Calculated properties

With SevenNet-l3i5 (machine-learned potential), we obtain for CSi3O8 (space group Fmm2) a formation enthalpy of -2.2 eV per atom.

With PET-MAD-S 1.6 (machine-learned potential), we obtain for Ca3F8Mg (space group Cmmm, no. 65) a formation enthalpy of -4.1 eV per atom.

With PBE+D3, we obtain for ordered Cd0.4Zn0.6Se0.6Te0.4 (space group R3m, no. 160) (remark: doubtful: it includes the strain energy of another functional's geometry) a formation enthalpy of -0.5 eV per atom.

With PBE, we obtain for Cd4Te7Zn3 (space group Imm2, no. 44) a formation enthalpy of -0.4 eV per atom.

With SevenNet-0 (machine-learned potential), we obtain for Co3Ni5Sn4V4 (space group P-43m, no. 215) a formation enthalpy of -0.1 eV per atom.

Calculations on AlCuO2 (space group P3m1, no. 156) with PBE yield a formation enthalpy of -1.6 eV per atom.

With PET-OMAD-S (machine-learned potential), we obtain for Sn2ZnCd3SSe5 (space group P3m1) a formation enthalpy of -0.4 eV per atom.

As measured, BiTe (P-3m1) has a formation enthalpy of -34 kJ/mol (298 K, EMF of concentration cells). With PBE+D3(BJ), we obtain for BiTe (space group F-43m, no. 216) a formation enthalpy of 0.3 eV per atom.